Task: estimate the PET-OMAD-S (machine-learned potential) result for rhombohedral GaIn3Sb4 (No. 160).
Answer: average volume per atom 33.1 A^3/atom

Task: estimate the PET-OMAD-S (machine-learned potential) result for trigonal Ge7Si (No. 156).
Answer: average volume per atom 22.4 A^3/atom

Task: estimate the DFT-r2SCAN result for WSe3 (P6/mmm).
Answer: average volume per atom 32.2 A^3/atom

Q: What does PET-OMAD-S (machine-learned potential) give for PbIn (R-3m)?
A: The average volume per atom is 28.0 A^3/atom.

Task: estimate the PET-OMat-S (machine-learned potential) result for zinc-blende gallium monophosphide (uniaxial strain ε = +2% along [110]).
Answer: average volume per atom 21.1 A^3/atom
Experiment gives unstrained GaP (F-43m) a volume of 20.24 Å³/atom (diffraction).

Q: What does PET-MAD-S 1.6+D3(BJ) (machine-learned potential) give for tetragonal N5Sc4Y (No. 139)?
A: The average volume per atom is 11.9 A^3/atom.

Task: estimate the DFT-PBEsol result for tetragonal Ge2PbSn (No. 115).
Answer: average volume per atom 29.9 A^3/atom

Q: What does MACE-MPA-0 (machine-learned potential) give for rhombohedral Bi2CuLiS6 (No. 146) ((0001) biaxial strain, ε = +1.2%)?
A: The average volume per atom is 21.9 A^3/atom.

Task: estimate the DFT-PBE result for Sr6Ru2ZnO12 (C2/m) (+0.75% biaxial strain in the (001) plane).
Answer: average volume per atom 14.2 A^3/atom

Task: estimate the PBE+D3 result for MgCl2 (P42/mnm) (-2% biaxial strain in the (001) plane).
Answer: average volume per atom 22.0 A^3/atom
Measurements on unstrained MgCl2 (P-3m1) find a volume of 22.68 Å³/atom (diffraction).

Task: estimate the DFT-PBE result for Ir2RhNiAl4 (P4mm).
Answer: average volume per atom 13.3 A^3/atom

Q: What does DFT-PBEsol give for orthorhombic O10Ta3V (No. 38) ((001) biaxial strain, ε = +1.6%)?
A: The average volume per atom is 16.6 A^3/atom.

Q: What does DFT-PBE give for orthorhombic BC2N (No. 17) (under an applied pressure of 4 GPa)?
A: The average volume per atom is 5.9 A^3/atom.

Task: estimate the optB88-vdW result for SnPtS2Se2 (P2/m).
Answer: average volume per atom 23.3 A^3/atom

Task: estimate the DFT-r2SCAN result for tetragonal Cd2SeTe (No. 115).
Answer: average volume per atom 32.0 A^3/atom

Q: What does DFT-r2SCAN give for orthorhombic N5Nb2Ti3 (No. 71)?
A: The average volume per atom is 10.0 A^3/atom.

Task: estimate the DFT-r2SCAN result for Zr3CN (R-3).
Answer: average volume per atom 15.0 A^3/atom

Q: What does GFN1-xTB (tight binding) give for cubic RuW7 (No. 229) (uniaxial strain ε = +0.8% along [111])?
A: The average volume per atom is 16.9 A^3/atom.

Q: What does DFT (LDA) give for monoclinic HfO8Ti2W (No. 8) (uniaxial strain ε = +3% along [010])?
A: The average volume per atom is 12.5 A^3/atom.

Task: estimate the vdW-DF-cx result for tetragonal O8Sn3Ti (No. 121).
Answer: average volume per atom 11.3 A^3/atom

Q: What does PET-OMAD-S (machine-learned potential) give for trigonal C2GePb3 (No. 156) (under an applied pressure of 1 GPa)?
A: The average volume per atom is 21.7 A^3/atom.

Task: estimate the rVV10 result for trigonal B5InN5Sb (No. 156).
Answer: average volume per atom 9.4 A^3/atom

Task: estimate the GFN1-xTB (tight binding) result for trigonal AsGaIn3N3 (No. 156) ((11-20) biaxial strain, ε = +2%).
Answer: average volume per atom 18.2 A^3/atom

Task: estimate the rev-vdW-DF2 result for PbBiSbSe4 (R3m).
Answer: average volume per atom 28.5 A^3/atom

Q: What does DFT-PBEsol give for Pt3PdSi2 (Amm2)?
A: The average volume per atom is 14.3 A^3/atom.

Task: estimate the PET-MAD-S 1.6 (machine-learned potential) result for tetragonal BiK2NbO6 (No. 123) (under an applied pressure of 10 GPa).
Answer: average volume per atom 12.9 A^3/atom

Task: estimate the SevenNet-l3i5 (machine-learned potential) result for tetragonal InRuSn4 (No. 140).
Answer: average volume per atom 23.8 A^3/atom

Q: What does PBE+D3(BJ) give for CdZnNCl (P3m1)?
A: The average volume per atom is 19.9 A^3/atom.

Q: What does DFT-PBE give for CoNi4Si10 (I4/mmm) (+1% biaxial strain in the (001) plane)?
A: The average volume per atom is 13.3 A^3/atom.

Task: estimate the SevenNet-0 (machine-learned potential) result for hexagonal Ca3FeN3 (No. 176).
Answer: average volume per atom 16.0 A^3/atom

Q: What does RPBE give for ST12 elemental silicon?
A: The average volume per atom is 18.8 A^3/atom.
Measurements on Si (Fd-3m) find a volume of 20.02 Å³/atom (diffraction).

Task: estimate the rSCAN result for trigonal MgPb3Te6Zn2 (No. 156).
Answer: average volume per atom 37.3 A^3/atom